Q: What does DFT-PBEsol give for CaRhF6 [R-3m]?
A: The density of states within about 0.2 eV of the Fermi level is 0.779 states/eV per atom, the spin polarisation near the Fermi level is -96.30 % and the largest spin moment on one atom is 0.648 μB.

Q: What does SevenNet-0 (machine-learned potential) give for FePTe₄ [C2/m] (remark: doubtful: it includes the strain energy of another functional's geometry)?
A: The formation energy is -0.04 eV/atom.

Task: estimate the AM05 result for Pt2Si3 [P63/mmc] (+1% uniaxial strain along [11-20], other dimensions held).
Answer: density of states within about 0.2 eV of the Fermi level 0.298 states/eV per atom

Q: What does r2SCAN+D3(BJ) give for sulfurous anhydride (SO₂) [P4₂/mnm]?
A: The density of states within about 0.2 eV of the Fermi level is 0.102 states/eV per atom and the energy relative to the Aea2 structure is 1186 meV/atom.

Q: What does DFT-PBEsol give for Cs₂Ca₂H₂Cl₃F [Cmcm]?
A: The mean electronic relative permittivity is 2.974 and the long-wavelength refractive index (mean over directions) is 1.725.

Task: estimate the DFT-r2SCAN result for Rb₂SnSeTe [P2₁/m].
Answer: density 3.821 g/cm³, mean distance to the nearest neighbour 3.008 Å, lattice constant a 9.501 Å, lattice constant b 4.560 Å, lattice constant c 10.18 Å and β of the conventional cell 102.0 °

Q: What does DFT-r2SCAN give for CaLaAuGa [P-43m]?
A: The density of states within about 0.4 eV of the Fermi level is 0.657 states/eV per atom.

Q: What does DFT-r2SCAN give for PtRu₈ [I4/mmm]?
A: The elastic constant C33 is 521.0 GPa, the elastic constant C44 is 255.3 GPa, the Poisson's ratio (Hill average) is 0.242, the longitudinal speed of sound in a polycrystal is 6.639 km/s, the transverse speed of sound in a polycrystal is 3.871 km/s and the elastic Debye temperature is 534.0 K.

Task: estimate the DFT-PBEsol result for FePt₄Zn [P4/mmm] (-1.5% (001) biaxial strain).
Answer: net magnetic moment 0.58 μB/atom

Task: estimate the DFT-HSE06 result for Mo₄Al [I4/m].
Answer: density of states within about 0.2 eV of the Fermi level 0.425 states/eV per atom, shear modulus (Hill average) 126.5 GPa, Young's modulus (Hill average) 323.7 GPa, elastic constant C11 412.2 GPa, elastic constant C12 146.4 GPa and elastic constant C13 166.6 GPa

Q: What does PET-OMat-S (machine-learned potential) give for LaNiRuSn2 [P4/nmm]?
A: The formation energy is -0.49 eV/atom.

In the lab, Cu2ZnSiSe4 (Pmn21) shows a band gap of 2.15 eV (wurtz-stannite, indirect, E perpendicular to c, extrapolated to 0 K).
Task: estimate the DFT (LDA) result for copper zinc silicon selenide (Cu₂ZnSiSe₄) [Pmn2₁].
Answer: calculated band gap 0.53 eV

Q: What does GAM give for Ti2PtAl3 [P63/mmc]?
A: The formation energy is -0.60 eV/atom.

Experimentally, SrO2 (I4/mmm) at ambient pressure has a volume of 13.76 Å³/atom (diffraction).
Task: estimate the PET-OMAD-S (machine-learned potential) result for strontium dioxide (SrO₂) [I4/mmm] (P = 6 GPa).
Answer: volume 12.8 Å³/atom

Q: What does Stillinger-Weber (force field) give for CdHg₃Te₄ [I-42m] (-2% (100) biaxial strain)?
A: The energy relative to the unstrained cell is 4.512 meV/atom and the mean in-plane stress, positive in tension is -1.084 GPa.

Q: What does DFT (LDA) give for Fe₅Zn [Cmmm]?
A: The net magnetic moment is 1.74 μB/atom.

Q: What does DFT-r2SCAN give for HfPdGa [P-62m]?
A: The formation energy is -0.74 eV/atom.

Q: What does DFT-PBEsol give for PdPt₂Sb₂ [R-3m] (+2% [11-20] uniaxial strain)?
A: The volume is 19.6 Å³/atom.

Q: What does DFT-PBEsol give for FePt2Pd [Pmmm] (on the lattice of FePt2Ni)?
A: The mean distance to the nearest neighbour is 2.614 Å and the mean distance from the Pd site to its 12 nearest neighbours is 2.664 Å.

Task: estimate the DFT-HSE06 result for Sn₂Sb₂Te₃S₂ [Cm].
Answer: calculated band gap 0.28 eV

Task: estimate the SevenNet-0 (machine-learned potential) result for LaYTa2O8 [P2].
Answer: formation energy -3.29 eV/atom

Q: What does HSE03 give for AgGaOS [P2₁/c]?
A: The onset of strong absorption (10 per μm) is 3.397 eV, the reflectance at 589 nm is 18.50 %, the refractive index at 589 nm is 2.506, the extinction coefficient at 589 nm is 0.088, the refractive index at 193 nm is 2.436 and the extinction coefficient at 193 nm is 1.515.

Task: estimate the DFT-PBEsol result for SrAsH [R3m] (+0.75% (0001) biaxial strain).
Answer: onset of strong absorption (10 per μm) 1.692 eV, reflectance at 589 nm 33.72 %, refractive index at 589 nm 3.496, extinction coefficient at 589 nm 0.941, refractive index at 193 nm 1.696 and extinction coefficient at 193 nm 1.927

Q: What does DFT (LDA) give for Sr₂AuCuP₂ [P-6m2]?
A: The density of states within about 0.2 eV of the Fermi level is 0.162 states/eV per atom.

Q: What does DFT-HSE06 give for CdGeCl4 [C2/m]?
A: The calculated band gap is 3.97 eV.

Q: What does DFT-PBEsol give for ZnNiN [P4/mmm] (at the lattice parameters of MgNiN)?
A: The elastic Debye temperature is 316.5 K.

Task: estimate the PBEsol+SOC result for MnRuIr₄ [P2/m].
Answer: density of states within about 0.2 eV of the Fermi level 0.931 states/eV per atom, largest spin moment on one atom 1.972 μB and largest orbital moment on one atom, in size 0.076 μB

Q: What does rigid-ion Morse (force field) give for SrBa₄O₅ [C2/m] (remark: without LO-TO splitting)?
A: The highest zone-center phonon frequency is 413 cm-1.

Task: estimate the DFT-r2SCAN result for Cu3Al5 [C2/m].
Answer: density 4.846 g/cm³, mean distance to the nearest neighbour 2.570 Å, lattice constant a 11.34 Å, lattice constant b 2.769 Å, lattice constant c 8.761 Å and β of the conventional cell 125.8 °

Q: What does DFT (LDA) give for MgZnGe [P6₃/mmc]?
A: The formation energy is -0.08 eV/atom.

Task: estimate the DFT-r2SCAN result for SnSi₇C₂ [Cm] (+1.6% (001) biaxial strain).
Answer: volume 17.4 Å³/atom

Task: estimate the DFT (LDA) result for β-tantalum heminitride (+0.75% (0001) biaxial strain).
Answer: density of states within about 0.2 eV of the Fermi level 0.349 states/eV per atom, energy relative to the unstrained cell 2.058 meV/atom and mean in-plane stress, positive in tension 3.629 GPa